Task: estimate the r2SCAN result for the (130) surface of RbCuZrS3 (Cmcm).
Answer: ionization potential 4.5 eV

Task: estimate the r2SCAN+rVV10 result for CsLiY2S4 (Cmcm).
Answer: volume 24 Å³ per atom

Task: estimate the r2SCAN result for LiSm2OsO6 (P21/c) (remark: 4f moments left out).
Answer: largest atomic moment 1.35 μB, magnetisation 0.00 T and lead of parallel spins over the best other order -18 meV per magnetic atom

Task: estimate the r2SCAN+rVV10 result for CuBa₂O₂Cl (R3̄m).
Answer: density 4.56 g/cm³, energy above competing phases -11 meV/atom and cohesive energy 4.98 eV/atom

Task: estimate the HSE06+D3 result for perfluoropentacene (C2/m).
Answer: calculated band gap 3.1 eV
As measured, C22F14 (P21/c) has a band gap of 2.5 eV (film, 10 nm).

Q: What does r2SCAN give for Th₂AsON (P3m1)?
A: The volume is 20 Å³ per atom.

Q: What does r2SCAN give for a BiTi₃(1 1 0) slab (Cmcm)?
A: The surface energy is 0.9 J/m².

Task: estimate the r2SCAN+rVV10 result for a HfAg₂Ba₂Se₅(3 1 1̄) slab (C2/m).
Answer: ionization potential 4.7 eV

Task: estimate the r2SCAN result for Mg₂Te₃O₈ (C2/c).
Answer: shear modulus 35 GPa and Young's modulus 86 GPa

Task: estimate the r2SCAN+U result for a GaFe₃Li₄O₈(1 0 0) slab (P4̄m2).
Answer: surface energy 0.9 J/m²

Q: What does r2SCAN give for Li5Ni3N3 (P-62m)?
A: The net magnetic moment is 0.0 μB per atom.

Q: What does r2SCAN give for L10 PtCr (P4/mmm)?
A: The shear modulus is 130 GPa and the Young's modulus is 319 GPa.

Task: estimate the r2SCAN+rVV10 result for CuC₄H₄O₄·H₂O (P1̄).
Answer: largest atomic moment 0.67 μB, magnetisation 0.00 T and lead of parallel spins over the best other order -26 meV per magnetic atom

Task: estimate the derived from DFT (r2SCAN) result for ZrP2Se6 (P42/m) (start: r²SCAN).
Answer: band gap of the r2SCAN run from which G0W0 starts 1.28 eV

Q: What does diffusion Monte Carlo on cohesion (with LDA's fixed nodes, against r2SCAN) give for YCs₃F₆ (I4/mmm)?
A: The correction by diffusion Monte Carlo to the cohesive energy is 0.07 eV per atom.

Q: What does r2SCAN+DMFT at 600 K with a fixed double counting, paramagnetic give for hexagonal GaMn₃?
A: The paramagnet's gap by DMFT is 0.0 eV, the largest instantaneous local moment along one axis by DMFT is 3.35 μB and the lasting local moment by DMFT is 3.04 μB.
As measured, GaMn3 (tetragonal DO22, I4/mmm) has a band gap of 0 eV (a metal, no gap).

Q: What does r2SCAN+rVV10 give for ZrHfSeS₅ (Pm)?
A: The volume is 21 Å³ per atom.

Q: What does r2SCAN give for a Sn₃InTe₄(0 0 1) slab (P4/mmm)?
A: The surface energy is 0.2 J/m².

Q: What does r2SCAN give for HfK₂TeO₆ (R3) (non-spin-polarized)?
A: The bulk modulus is 73 GPa.

Q: What does r2SCAN give for NdFeSi3 (I4mm)?
A: The shear strain at the peak stress is 30 % and the ideal shear strength of the (001) planes along a is 12.1 GPa.

Task: estimate the HSE06 result for MgPtO3 (R3c).
Answer: calculated least direct gap 2.82 eV and calculated band gap with spin-orbit coupling 2.73 eV

Task: estimate the a learned potential, at 300 K with vibrations, on a structure that the potential relaxed and DFT didn't result for ThCr2Si2-type Co₂ScSi₂.
Answer: volume at 300 K with vibrations by a learned potential 13.60 Å³ per atom

Q: What does r2SCAN give for a ZnTi₄Si₇(0 0 1) slab (I4̄m2)?
A: The surface energy is 1.7 J/m².

Q: What does r2SCAN+U give for a CrIn₃F₆(32̄1̄2) slab (R3̄)?
A: The surface energy is 0.2 J/m².